Calculated properties

Ge2Pb5C (Pmm2) by DFT-PBEsol → mean atomic volume 26 A^3/atom
Rb4Au2HCl (P2/m) by PET-OMat-S (machine-learned potential) → mean atomic volume 39 A^3/atom
In2S3 (R-3c), +0.5% biaxial strain in the (10-10) plane by DFT (r2SCAN) → mean atomic volume 22 A^3/atom [observed: unstrained In2S3 (R-3c): volume 21.83 Å³/atom (diffraction)]
TiGeSi (F222) by DFT-PBEsol → mean atomic volume 15 A^3/atom